According to r2SCAN, orthorhombic silver lead bromide (Ag2PbBr4) (Cccm) (spin-restricted) has a density of 5.91 g/cm³.
At the r2SCAN+rVV10 level, defect chalcopyrite CdIn2Te4 shows a density of 5.73 g/cm³, an energy above competing phases of -18 meV/atom and a cohesive energy of 2.85 eV/atom. As measured, it has a density of 5.9 g/cm³ (defect chalcopyrite).
At the r2SCAN+rVV10 level, tetragonal Zn7Se5Br4 (I-4m2) shows a density of 4.92 g/cm³, an energy above competing phases of 4 meV/atom and a cohesive energy of 2.84 eV/atom.
According to r2SCAN+rVV10, rhombohedral cesium rubidium silver antimonide (CsRb2Ag3Sb2) (R-3m) has a density of 5.38 g/cm³ and a cohesive energy of 2.61 eV/atom.
According to r2SCAN, averaged at 300 K, monoclinic MgGeO3 (C2/m) has a mean hole mass of 3.95 mₑ.
At the r2SCAN level, RbScO2 (R-3m) shows a density of 4.60 g/cm³, an energy above competing phases of -24 meV/atom and a cohesive energy of 5.55 eV/atom.
At the r2SCAN level, tetragonal GePoO4 (I4_1/amd) shows a formation energy of -1.42 eV per atom.
At the optB86b-vdW level, tetragonal potassium thallium chloride (KTlCl4) (I4_1/a) shows a volume of 30.1 Å³ per atom. When it is measured, the volume is 30.33 Å³/atom (diffraction).
According to HSE06, monoclinic rubidium niobium oxide (RbNbO3) (C2/m) has a computed least direct gap of 4.51 eV.
According to r2SCAN, Ba2MgUO6 (Fm-3m) has a bulk modulus of 116 GPa.
According to r2SCAN+rVV10, trigonal potassium barium hydride (K5BaH2) (P-3m1) has a largest atomic moment of 0.02 μB, a magnetisation of 0.01 T and a size of the spin polarisation at Fermi level of 3 %.
According to HSE06, trigonal Zn3Ge2Te5 (P3m1) has a computed least direct gap of 1.61 eV.
According to phonons alone in PBEsol, at 300 K, antiperovskite Ti3InC (Pm-3m) has a mean free path of electrons at 300 K of 4.2 nm.
According to r2SCAN, orthorhombic tungsten beryllium boride (W2BeB) (Amm2) has a magnetic moment of 0.00 μB per atom.
According to r2SCAN+D4, orthorhombic YBiS2I2 (Pmm2) has an electron effective mass of 0.30 electron masses.
According to HSE06, orthorhombic OsAsP (Pmn2_1) has a computed least direct gap of 1.74 eV.
According to r2SCAN+rVV10, hexagonal strontium copper phosphide (SrCuP) (P6_3/mmc) has a density of 4.93 g/cm³, an energy above competing phases of -125 meV/atom, a cohesive energy of 4.17 eV/atom and a states at Fermi level of 0.05 per eV per atom.
At the r2SCAN+rVV10 level, cubic Li-Cu-Al compound Li2CuAl (F-43m) shows a volume of 13.5 Å³ per atom.
At the r2SCAN+rVV10 level, monoclinic lanthanum indium iodide (LaIn2I5) (P2_1/m) shows a density of 5.25 g/cm³, an energy above competing phases of 42 meV/atom and a cohesive energy of 3.20 eV/atom.
At the r2SCAN+rVV10 level, KNa2NiSn3 (Cmcm) shows a magnetic moment of 0.00 μB per atom.
At the HSE06 level, tetragonal Ta2O3F4 (P4/m) shows a computed least direct gap of 5.41 eV, a computed band gap with spin-orbit coupling of 5.33 eV and a density of 5.35 g/cm³.
At the r2SCAN level, monoclinic LiMgBO3 (C2/c) shows a formation energy of -2.71 eV per atom.
At the r2SCAN+U level, layered LiCoO2 (R-3m) shows a share of the heat-carrying phonons' scattering that is by four-phonon collisions at 300 K by the Boltzmann equation in r2SCAN+U of 15 %, a lattice thermal conductivity in its best direction at 300 K by the Boltzmann equation in r2SCAN+U of 41.13 W/(m K), a free path beyond which half of the heat is carried at 300 K by the Boltzmann equation in r2SCAN+U of 29.4 nm, a mean lattice thermal conductivity with one isotope of each element at 300 K by the Boltzmann equation in r2SCAN+U of 30.66 W/(m K) and a rise in the lattice thermal conductivity in r2SCAN+U at 300 K with one isotope of each element of 1.4 %.
At the r2SCAN level, rhombohedral Ca-La-Os-Al compound CaLaOsAl (R3m) shows a density of 5.51 g/cm³, a cohesive energy of 4.64 eV/atom and a states at Fermi level of 0.478 per eV per atom.